Simulation summary

SevenNet-l3i5 (machine-learned potential) gives V3GeSi5 [I4mm] a lowest optical phonon at the zone centre (negative if imaginary) of 105.9 cm⁻¹.
MACE-MPA-0 (machine-learned potential) predicts that Nb4B2SnSe [P-6m2] has a lowest optical phonon at the zone centre (negative if imaginary) of 68.10 cm⁻¹.
r2SCAN gives TaFeCo4 [F-43m] (remark: doubtful) an energy of formation of -0.08 eV per atom.
LDA predicts that HfSSe [P2] has a shear modulus (Hill average) of 9.58 GPa, a Young's modulus (Hill average) of 25.51 GPa and a Poisson's ratio (Hill average) of 0.332.
r2SCAN predicts that chalcopyrite silver thioaluminate (-1% equibiaxial strain in (100)) has a volume of 21.0 Å³ per atom. In the lab, unstrained AgAlS2 (I-42d) shows a volume of 20.80 Å³/atom (diffraction).
PBEsol predicts that MoFe5 [P-62m] has a net moment of 0.16 μB per atom.
r2SCAN predicts that LiGaMn2O6 [R3] (FM) has a net moment of 0.60 μB per atom.
r2SCAN predicts that CaZnOTe [P63mc] has a hole mass (harmonic mean over directions) of 0.330 m_e.